Co₄Cr₂O₁₆Sc₃V₃ [P2]
functional: r²SCAN
volume: 10.9 Å³ per atom

Sc3HgC [Pm-3m]
functional: r²SCAN
volume: 18.4 Å³ per atom

Cs₂CuRbS₄SeW [P2₁/m]
functional: PBEsol
volume: 33.3 Å³ per atom

LaNb₃O₉ [Pna2₁]
functional: r²SCAN
volume: 12.2 Å³ per atom

PdSc₂Te₂ [I4/mmm]
functional: r²SCAN+rVV10
volume: 23.9 Å³ per atom

Gd₃NO₅Si [Cmc2₁]
functional: r²SCAN
volume: 13.6 Å³ per atom

CuHo₃Se₇Si [P6₃]
functional: r²SCAN
volume: 22.9 Å³ per atom

AcHf₂N₄Pa [R3̄m]
functional: r²SCAN
volume: 14.2 Å³ per atom

YF3 [P-3c1]
functional: r²SCAN+rVV10
volume: 11.3 Å³ per atom
observed: YF3 (Pnma): volume = 11.96 Å³/atom (diffraction)

BaRuO3 [P63/mmc]
functional: r²SCAN
volume: 14.5 Å³ per atom
observed: BaRuO3 (R-3m): volume = 13.78 Å³/atom (diffraction)

H₂K₂SSe [Pm]
functional: HSE06
volume: 25.2 Å³ per atom

CuK₂P₂Sc [P4̄m2]
functional: r²SCAN+rVV10
volume: 23.0 Å³ per atom